Simulation summary

compound	symmetry	system	theory	remark	E_form [eV per atom]	measured
PdAlTe4	C2/m	-	r²SCAN+rVV10	-	-0.34	-
GaTa4Se8	F-43m	-	DFT (r2SCAN)	-	-0.88	-
Cr2P5O16	P2/c	-	DFT (r2SCAN)	-	-2.31	-
NaAg2RuBr8	P2/m	-	r²SCAN+rVV10	-	-0.59	-
GaTi3N2	P6_3/mmc	-	DFT (r2SCAN)	-	-1.52	-
Pa2N3Cl	C2/m	-	r²SCAN+rVV10	-	-2.08	-
Cu3Mo2O9	Pnma	-	DFT (r2SCAN)	-	-1.51	-
C0.967Sn0.033	Fd-3m	random alloy	DFT (r2SCAN)	-	0.51	-
Ca5Si2N6	C2/m	-	DFT (r2SCAN)	-	-1.35	-
Ti2In0.75Al0.25N	P6_3/mmc	random alloy	DFT (r2SCAN)	-	-1.23	-
SrHf0.75Zr0.25O3	I4/mcm	random alloy	DFT (r2SCAN)	The cell didn't keep the structure that is given, since the atoms of one kind of site moved 0.34 Å together, so its values are those of a distorted form	-3.63	-
Bi2Te2Se0.467S0.533	R-3m	random alloy	r²SCAN+rVV10	-	-0.34	-
CaSnP4O12	C2/c	-	DFT (r2SCAN)	-	-2.37	-
CaPtSi3	I4mm	-	DFT (r2SCAN)	-	-0.68	-
TaRuTe4	Pmn2_1	-	r²SCAN+rVV10	-	-0.39	-
tetragonal SiS2	I-42d	-	DFT (r2SCAN)	-	-0.74	SiS2 (Ibam): formation enthalpy = -250 kJ/mol (298 K, thermochemical tables)
In5.25Ga1.75Te10	R32	random alloy	r²SCAN+rVV10	-	-0.41	-
HgTe0.114S0.886	F-43m	random alloy	r²SCAN+rVV10	-	-0.19	-
YbCoC2	Amm2	-	DFT (r2SCAN)	-	-0.28	-
AgCuZnSnS4	I-42m	random alloy	DFT (r2SCAN)	-	-0.52	-
Ba2Nb5O9	P4/mmm	-	DFT (r2SCAN)	-	-2.82	-
MoTe1.867O0.133	P6_3/mmc	random alloy	r²SCAN+rVV10	The cell didn't keep the structure that is given, since its atoms moved up to 0.9 Å from their sites, so its values are those of a distorted form	-0.38	-
Mg2ZnSe2S	Cmc2_1	-	DFT (r2SCAN)	-	-1.30	-
ScTaN2	P6_3/mmc	-	DFT (r2SCAN)	-	-1.87	-